DFT results

With PET-OMat-S (machine-learned potential), we obtain for hcp Ag (P63/mmc) a Hill-averaged shear modulus GH of 24.48 GPa, a Young's modulus (Voigt–Reuss–Hill average) of 67.15 GPa, an elastic stiffness coefficient c11 of 118.8 GPa, an elastic stiffness coefficient c12 of 74.16 GPa, an elastic stiffness coefficient c13 of 64.63 GPa and an elastic stiffness coefficient c33 of 138.6 GPa. Experiment gives Ag (Fm-3m) a Young's modulus of 75.8 GPa (298 K). Experiment gives Ag (fcc, Fm-3m) a shear modulus of 29 GPa.
Calculations on AlB2-type VB2 with PET-MAD-S 1.6 (machine-learned potential) yield a Hill-averaged shear modulus GH of 239.6 GPa, a Young's modulus (Voigt–Reuss–Hill average) of 540.5 GPa, an elastic stiffness coefficient c11 of 622.0 GPa, an elastic stiffness coefficient c12 of 106.0 GPa, an elastic stiffness coefficient c13 of 55.70 GPa and an elastic stiffness coefficient c33 of 517.4 GPa. In experiments on it, the Young's modulus is 510 GPa.
Calculations on MgCd3Te4 (P3m1, trigonal) with DFT (PBE) yield a Hill-averaged shear modulus GH of 12.61 GPa, a Young's modulus (Voigt–Reuss–Hill average) of 33.77 GPa, an elastic stiffness coefficient c11 of 52.83 GPa, an elastic stiffness coefficient c12 of 28.49 GPa and an elastic stiffness coefficient c13 of 22.63 GPa.
Calculations on 2H epsilon-GaSe with r2SCAN+D3(BJ) yield a Hill-averaged shear modulus GH of 19.66 GPa, a Young's modulus (Voigt–Reuss–Hill average) of 48.72 GPa and a relative total energy (R3m phase taken as zero) of 0.19 meV/atom.
Calculations on MoRu2Co (P4/mmm) (on the lattice of NbRu2Co) with MACE-MPA-0 (machine-learned potential) yield a Hill-averaged shear modulus GH of 128.7 GPa, a Young's modulus (Voigt–Reuss–Hill average) of 326.5 GPa, an elastic stiffness coefficient c11 of 362.2 GPa, an elastic stiffness coefficient c12 of 166.4 GPa, an elastic stiffness coefficient c13 of 172.1 GPa and an elastic stiffness coefficient c33 of 371.0 GPa.
With MACE-MPA-0+D3(BJ) (machine-learned potential), we obtain for NaSrIn3P4 (P-43m, cubic) a Hill-averaged shear modulus GH of 10.67 GPa, a Young's modulus (Voigt–Reuss–Hill average) of 29.99 GPa, an elastic stiffness coefficient c11 of 69.64 GPa, an elastic stiffness coefficient c12 of 44.39 GPa, an elastic stiffness coefficient c44 of 9.53 GPa and a νH of 0.405.
With DFT (PBEsol), we obtain for Sn2PbSi5 (P-42m) (remark: doubtful: differences from other cells or methods may come from unequal k-meshes, smearings or other settings) a Hill-averaged shear modulus GH of 38.52 GPa, a Young's modulus (Voigt–Reuss–Hill average) of 96.27 GPa, an elastic stiffness coefficient c11 of 101.1 GPa, an elastic stiffness coefficient c12 of 44.84 GPa, an elastic stiffness coefficient c13 of 46.07 GPa and an elastic stiffness coefficient c33 of 100.8 GPa.
With DFT (PBEsol), we obtain for HfSiC2 (P63mc) a Hill-averaged shear modulus GH of 57.10 GPa, a Young's modulus (Voigt–Reuss–Hill average) of 154.2 GPa, an elastic stiffness coefficient c11 of 290.4 GPa, an elastic stiffness coefficient c12 of 98.21 GPa and an elastic stiffness coefficient c13 of 125.5 GPa.
Calculations on SnSi4Ge5 (Imm2, orthorhombic) with PET-OMAD-S (machine-learned potential) yield a Hill-averaged shear modulus GH of 38.18 GPa, a Young's modulus (Voigt–Reuss–Hill average) of 96.86 GPa, a νH of 0.269, an empirically estimated Vickers hardness of 5.765 GPa, a polycrystalline longitudinal elastic wave velocity vl of 5.241 km/s and a transverse elastic wave velocity in the polycrystal of 2.949 km/s.
Calculations on Sn8S3Se5 (C2/m) with PET-MAD-S 1.6 (machine-learned potential) yield a Hill-averaged shear modulus GH of 26.21 GPa, a Young's modulus (Voigt–Reuss–Hill average) of 67.24 GPa, a νH of 0.282, a polycrystalline longitudinal elastic wave velocity vl of 3.906 km/s, a transverse elastic wave velocity in the polycrystal of 2.151 km/s and an elastic-constant Debye temperature TD of 239.7 K.
With SevenNet-0+D3(BJ) (machine-learned potential), we obtain for CdZnPt2F12 (P-1) a Hill-averaged shear modulus GH of 16.15 GPa and a Young's modulus (Voigt–Reuss–Hill average) of 42.11 GPa.
Calculations on Hg2SSe (P3m1, trigonal) with PET-OMAD-S (machine-learned potential) yield a Hill-averaged shear modulus GH of 13.65 GPa, a Young's modulus (Voigt–Reuss–Hill average) of 37.75 GPa, an elastic stiffness coefficient c11 of 71.88 GPa, an elastic stiffness coefficient c12 of 47.50 GPa, an elastic stiffness coefficient c13 of 39.45 GPa and an elastic stiffness coefficient c33 of 85.41 GPa.
Calculations on Pt2Fe3 (Immm, orthorhombic) with MACE-MPA-0 (machine-learned potential) yield a Hill-averaged shear modulus GH of 68.93 GPa, a Young's modulus (Voigt–Reuss–Hill average) of 186.0 GPa, a νH of 0.349, a polycrystalline longitudinal elastic wave velocity vl of 4.691 km/s, a transverse elastic wave velocity in the polycrystal of 2.258 km/s and an elastic-constant Debye temperature TD of 315.8 K.
Calculations on InAlO3 (Imma) with MACE-MPA-0 (machine-learned potential) yield a Hill-averaged shear modulus GH of 93.54 GPa, a Young's modulus (Voigt–Reuss–Hill average) of 238.9 GPa, a νH of 0.277, a polycrystalline longitudinal elastic wave velocity vl of 7.039 km/s, a transverse elastic wave velocity in the polycrystal of 3.908 km/s and an elastic-constant Debye temperature TD of 595.8 K.
Calculations on La2FeAlO6 (P4/mmm, tetragonal) with MACE-MPA-0 (machine-learned potential) yield a Hill-averaged shear modulus GH of 103.1 GPa, a Young's modulus (Voigt–Reuss–Hill average) of 259.4 GPa, an elastic stiffness coefficient c11 of 307.1 GPa, an elastic stiffness coefficient c12 of 111.7 GPa, an elastic stiffness coefficient c13 of 116.7 GPa and an elastic stiffness coefficient c33 of 300.2 GPa.
With PET-MAD-S 1.6 (machine-learned potential), we obtain for Mg2Cd3STe4 (Cm, monoclinic) a Hill-averaged shear modulus GH of 13.38 GPa, a Young's modulus (Voigt–Reuss–Hill average) of 36.10 GPa, a νH of 0.349, a polycrystalline longitudinal elastic wave velocity vl of 3.473 km/s, a transverse elastic wave velocity in the polycrystal of 1.671 km/s and an elastic-constant Debye temperature TD of 175.8 K.
With DFT (PBEsol), we obtain for rhombohedral GeSe a Hill-averaged shear modulus GH of 35.11 GPa, a Young's modulus (Voigt–Reuss–Hill average) of 85.42 GPa, an elastic stiffness coefficient c11 of 119.9 GPa, an elastic stiffness coefficient c12 of 25.31 GPa and an elastic stiffness coefficient c13 of 31.25 GPa.
With MACE-MPA-0 (machine-learned potential), we obtain for CeS (Fm-3m) (on the lattice of LaS) a Hill-averaged shear modulus GH of 35.97 GPa, a Young's modulus (Voigt–Reuss–Hill average) of 86.74 GPa, an elastic stiffness coefficient c11 of 130.3 GPa, an elastic stiffness coefficient c12 of 8.52 GPa, an elastic stiffness coefficient c44 of 24.92 GPa and a νH of 0.206.
Calculations on PtNiSi4 (R-3m, rhombohedral) with PET-OMat-S (machine-learned potential) yield a Hill-averaged shear modulus GH of 19.82 GPa, a Young's modulus (Voigt–Reuss–Hill average) of 56.72 GPa, an elastic stiffness coefficient c11 of 162.0 GPa, an elastic stiffness coefficient c12 of 110.7 GPa, an elastic stiffness coefficient c13 of 130.8 GPa and an elastic stiffness coefficient c33 of 165.3 GPa.
Calculations on BaGeO3 (P6_3mc, hexagonal) with rigid-ion Morse (force field) (remark: doubtful) yield a Hill-averaged shear modulus GH of 21.37 GPa, a Young's modulus (Voigt–Reuss–Hill average) of 58.70 GPa, an elastic stiffness coefficient c11 of 118.5 GPa, an elastic stiffness coefficient c12 of 49.14 GPa, an elastic stiffness coefficient c13 of 13.53 GPa and an elastic stiffness coefficient c33 of 353.0 GPa.
With DFT (PBE), we obtain for CdSc2O4 (Fd-3m, cubic) (on the lattice of CdIn2O4) a Hill-averaged shear modulus GH of 56.20 GPa, a Young's modulus (Voigt–Reuss–Hill average) of 141.2 GPa, an elastic stiffness coefficient c11 of 149.7 GPa, an elastic stiffness coefficient c12 of 69.97 GPa and an elastic stiffness coefficient c44 of 70.75 GPa.
Calculations on CaHfAs2 (R-3m, rhombohedral) with MACE-MPA-0 (machine-learned potential) yield a Hill-averaged shear modulus GH of 49.61 GPa, a Young's modulus (Voigt–Reuss–Hill average) of 121.2 GPa, an elastic stiffness coefficient c11 of 136.2 GPa, an elastic stiffness coefficient c12 of 33.45 GPa, an elastic stiffness coefficient c13 of 47.01 GPa and an elastic stiffness coefficient c33 of 124.9 GPa.
With SevenNet-0 (machine-learned potential), we obtain for Ge3Hf3N8 (Cc, monoclinic) a Hill-averaged shear modulus GH of 43.74 GPa, a Young's modulus (Voigt–Reuss–Hill average) of 116.2 GPa, a νH of 0.329, a polycrystalline longitudinal elastic wave velocity vl of 4.950 km/s, a transverse elastic wave velocity in the polycrystal of 2.501 km/s and an elastic-constant Debye temperature TD of 341.0 K.
Calculations on K2Na3Br5 (I4/mmm, tetragonal) with DFT (PBEsol) yield a Hill-averaged shear modulus GH of 9.71 GPa, a Young's modulus (Voigt–Reuss–Hill average) of 24.67 GPa, an elastic stiffness coefficient c11 of 29.35 GPa, an elastic stiffness coefficient c12 of 16.81 GPa and an elastic stiffness coefficient c13 of 6.80 GPa.
With PET-MAD-S 1.6 (machine-learned potential), we obtain for LaGaAl2Sb4 (Cm, monoclinic) a Hill-averaged shear modulus GH of 21.15 GPa, a Young's modulus (Voigt–Reuss–Hill average) of 54.44 GPa, a νH of 0.287, a polycrystalline longitudinal elastic wave velocity vl of 3.739 km/s, a transverse elastic wave velocity in the polycrystal of 2.044 km/s and an elastic-constant Debye temperature TD of 216.7 K.
Calculations on SiGe (P-3m1, trigonal) with DFT (PBEsol) yield a Hill-averaged shear modulus GH of 54.55 GPa, a Young's modulus (Voigt–Reuss–Hill average) of 133.7 GPa, an elastic stiffness coefficient c11 of 162.6 GPa, an elastic stiffness coefficient c12 of 47.28 GPa, an elastic stiffness coefficient c13 of 30.40 GPa and an elastic stiffness coefficient c33 of 188.7 GPa.
Calculations on NiCuSi2 (Pmn2_1, orthorhombic) with PET-OMat-S (machine-learned potential) yield a Hill-averaged shear modulus GH of 38.81 GPa and a Young's modulus (Voigt–Reuss–Hill average) of 106.1 GPa.
With PBEsol+D3, we obtain for delafossite AgAlO2 (R-3m) a Hill-averaged shear modulus GH of 46.40 GPa, a Young's modulus (Voigt–Reuss–Hill average) of 127.7 GPa, an elastic stiffness coefficient c11 of 314.0 GPa, an elastic stiffness coefficient c12 of 79.88 GPa and an elastic stiffness coefficient c13 of 67.34 GPa.
With SevenNet-0 (machine-learned potential), we obtain for TaInO2 (P-6m2, hexagonal) a Hill-averaged shear modulus GH of 22.09 GPa, a Young's modulus (Voigt–Reuss–Hill average) of 62.34 GPa, an elastic stiffness coefficient c11 of 210.6 GPa, an elastic stiffness coefficient c12 of 138.8 GPa, an elastic stiffness coefficient c13 of 30.45 GPa and an elastic stiffness coefficient c33 of 236.3 GPa.
With PET-OMat-S (machine-learned potential), we obtain for rock salt HgTe (Fm-3m, cubic) (started as R-3m) a Hill-averaged shear modulus GH of 18.79 GPa, a Young's modulus (Voigt–Reuss–Hill average) of 50.22 GPa, a relative total energy (P3221 phase taken as zero) of 117.8 meV/atom, a νH of 0.337, a polycrystalline longitudinal elastic wave velocity vl of 2.854 km/s and a transverse elastic wave velocity in the polycrystal of 1.416 km/s. Measurements on HgTe (F-43m) find a shear modulus of 14.7 GPa, a Young's modulus of 39.4 GPa (290 K, Hill average from single-crystal stiffnesses), a Poisson's ratio of 0.344 (isotropic average of measured elastic constants) and a longitudinal speed of sound of 2.76 km/s (298 K).
Calculations on In2S3 (R-3c, rhombohedral) with PET-OMat-S (machine-learned potential) yield a Hill-averaged shear modulus GH of 21.90 GPa, a Young's modulus (Voigt–Reuss–Hill average) of 59.50 GPa, an elastic stiffness coefficient c11 of 111.6 GPa, an elastic stiffness coefficient c12 of 63.30 GPa, an elastic stiffness coefficient c13 of 45.64 GPa and an elastic stiffness coefficient c33 of 101.2 GPa.
Calculations on Tl4VSnF12 (P-3m1, trigonal) with MACE-MPA-0 (machine-learned potential) yield a Hill-averaged shear modulus GH of 7.94 GPa, a Young's modulus (Voigt–Reuss–Hill average) of 21.51 GPa, an elastic stiffness coefficient c11 of 39.80 GPa, an elastic stiffness coefficient c12 of 24.84 GPa, an elastic stiffness coefficient c13 of 15.94 GPa and an elastic stiffness coefficient c33 of 32.66 GPa.